Computed values

When an arsenic dopant on a selenium site (site 2 of 2) in molybdenum sulfide selenide (MoSeS) (P-3m1) (1 of 12 replaced) is calculated with DFT (LDA), the computed largest energy gap near the Fermi level is 0.258 eV and the computed highest occupied to lowest unoccupied eigenvalue gap is 0.000 eV. In the lab, MoSeS (P3m1) shows an optical gap of 1.68 eV (film, 1 layer, photoluminescence).

We ran PBE0 on bismuth oxyselenide (Bi2O2Se) (I4/mmm) and found that its computed largest energy gap near the Fermi level is 1.821 eV and its computed highest occupied to lowest unoccupied eigenvalue gap is 1.821 eV.

When As substituting for P in Na3AlP2 (C2/c) (1 in 8) is calculated with PBEsol0, the computed largest energy gap near the Fermi level is 2.749 eV and the computed highest occupied to lowest unoccupied eigenvalue gap is 2.749 eV.

We ran DFT-HSE06 on thorium titanate (ThTi2O6) (C2/c) and found that its computed largest energy gap near the Fermi level is 4.908 eV and its computed highest occupied to lowest unoccupied eigenvalue gap is 4.908 eV.

When a neutral Sb interstitial in GaAl4Sb5 (Imm2) (30-atom cell) is calculated with RPBE, the computed largest energy gap near the Fermi level is 0.341 eV and the computed highest occupied to lowest unoccupied eigenvalue gap is 0.000 eV. Experimentally, Al0.8Ga0.2Sb (alloy, F-43m) has a band gap of 1.49 eV (300 K, cast ingot, p-type 8.6e17 to 2.8e18 cm-3, optical).

We ran RPBE on KLi4NbO5 (P-1) and found that its computed largest energy gap near the Fermi level is 4.035 eV and its computed highest occupied to lowest unoccupied eigenvalue gap is 4.035 eV.

When Sn substituting for Nb (site 1 of 2) in TaNb2BiO10 (Amm2) (1 in 4) is calculated with DFT-HSE06 (remark: doubtful), the computed largest energy gap near the Fermi level is 1.633 eV.

When neutral lanthanum on the strontium site in Sr2LaRuO6 (R-3) (supercell of 30 atoms) is calculated with DFT-HSE06 (remark: not the ground state; doubtful), the computed largest energy gap near the Fermi level is 1.139 eV.